Computed values

Sr₂MnFeO₆ (#123), +1.5% equibiaxial strain in (001), other strain components zero | DFT (PBE) (remark: doubtful) | N(E) within ~0.2 eV of E_F 0.142 states/eV per atom | spin polarization near E_F 31.90 %
ordered AgTa₀.₅Nb₀.₅O₃ (#148) | MS2 | cell volume per atom 12.2 A^3/atom
SrPbTi₂O₆ (#123), +2.4% biaxial strain parallel to (001) | r2SCAN meta-GGA | ΔE vs. the undeformed cell 14.86 meV atom⁻¹ | direction-averaged in-plane stress σ_ip (positive for tension) 7.861 GPa
PtPbSeTe (#123) | DFT (PBEsol) | formation energy -0.08 eV atom⁻¹
Zr₄CN₃ (#65), +1.5% biaxial strain parallel to (001) | DFT (PBE) | N(E) within ~0.2 eV of E_F 0.290 states/eV per atom | ΔE vs. the undeformed cell 8.085 meV atom⁻¹ | direction-averaged in-plane stress σ_ip (positive for tension) 7.009 GPa
PdZrP₂ (#129), lattice fixed to that of NiZrP₂ | DFT (PBEsol) | N(E) within ~0.2 eV of E_F 0.467 states/eV per atom
Y₃NTe₃ (#189) | PET-OMat-S (machine-learned potential) (remark: without LO-TO splitting) | ω_max(Γ) 604 cm-1
ilmenite MgSnO₃, pressure: 2.5 GPa | DFT-LDA | cell volume per atom 10.9 A^3/atom
Cd₃Se₂Te (#156), P3m1 ordered phase, 17% dissimilar pairs | r2SCAN meta-GGA | cell volume per atom 31.0 A^3/atom
Nb2AsP (Pc), +1% uniaxial strain along [010] | CHGNet 0.3.0+D3(BJ) (machine-learned potential) | ΔE vs. the undeformed cell 0.735 meV atom⁻¹ | uniaxial normal stress (compression negative) 1.490 GPa
SbInSeTe₂, 2D sheet | HSE06 hybrid DFT (remark: doubtful) | VBM depth below vacuum 5.07 eV
CoNiB₂ (#38) | DFT (PBE) | a 2.989 Å | b lattice parameter 2.922 Å | lattice constant c 7.270 Å | ρ_calc 7.283 g/cm³ | average nearest-neighbour interatomic distance 1.944 Å
Mo₆SnS₈ Chevrel phase | MS2 (remark: doubtful: it includes the strain energy of another functional's geometry) | formation energy -0.65 eV atom⁻¹
Li₂V₃SeO₈ (#166) | PBE+U | cell volume per atom 11.1 A^3/atom
AgO₄I (#121), +1% equibiaxial strain in (001), other strain components zero | HSE06 hybrid DFT | calculated minimum vertical band gap 2.381 eV
MgLiF3 (Pm-3m) | DFT-LDA (remark: doubtful: it includes the strain energy of another functional's geometry) | formation energy -3.28 eV atom⁻¹
CdI2-type RhTe₂, -1.2% biaxial strain parallel to (0001) | DFT (PBE) | lowest ω_opt(Γ) (< 0 if imaginary) 109.1 cm-1
RhAl₃Cu₂ (#99), pressure: 1.5 GPa | DFT (PBE) | cell volume per atom 14.2 A^3/atom
IrCoAl2 (P4/mmm), -1% uniaxial strain along [110] | DFT (PBE) | magnetic moment per atom 0.06 μB per atom
Cd₂Hg₃ZnTe₆ (#156), P3m1 ordered phase, 10% dissimilar pairs | DFT (PBEsol) | formation energy -0.25 eV atom⁻¹
AgSn (Pm-3m) | r²SCAN+D3(BJ) (remark: doubtful) | mean Fermi velocity ⟨v_F⟩ 12.82 10⁵ m/s
MnFe₂Pd₃ (#123), lattice fixed to that of MnFe₂Ni₃ | DFT (PBE) | magnetic moment per atom 1.35 μB per atom
CuPt-ordered Ga₀.₅Al₀.₅As, +1.5% strain along [0001], no Poisson relaxation | GFN1-xTB (tight binding) | ΔE vs. the undeformed cell 1.742 meV atom⁻¹ | uniaxial normal stress (compression negative) 1.595 GPa
V₃Cu₃Sn₂ (#187), lattice fixed to that of Mn₃Cu₃Sn₂ | DFT (PBE) | average nearest-neighbour interatomic distance 2.562 Å | V-site bond length averaged over the 12 nearest neighbours 2.738 Å
Ni3CdGe4O8 (Pm) | r²SCAN+rVV10 (remark: not the ground state; doubtful: it includes the strain energy of another functional's geometry) | formation energy -0.98 eV atom⁻¹
Li₂InFeO₄ (#119) | DFT-LDA | magnetic moment per atom 0.33 μB per atom
Fe₃Co₂Ni₇ (#38), +2% strain along [001], no Poisson relaxation | DFT (PBEsol) | magnetic moment per atom 1.31 μB per atom
TiSiN2O (Cc), -1.2% biaxial strain in the (001) plane | DFT (PBEsol) | cell volume per atom 13.9 A^3/atom
ordered SnSe₀.₇₅S₀.₂₅ (#221), +3.6% biaxial strain parallel to (111) | r2SCAN meta-GGA | calculated energy gap 0.00 eV [experiment: unstrained SnSe0.75S0.25 (alloy, Pnma): band gap 0.94 eV (300 K)]
ordered Ga₀.₂₅Sc₀.₅Al₀.₂₅N (#10) | DFT (PBE) | Ga-site bond length averaged over the 6 nearest neighbours 2.157 Å
Hf3Mo3C2N4 (P-3m1) | DFT (PBEsol) | N(E) within ~0.4 eV of E_F 0.450 states/eV per atom
Mg2ZnO3 (P-3m1), -2% biaxial strain in the (0001) plane | GW (G0W0 from PBE) | calculated minimum vertical band gap 5.832 eV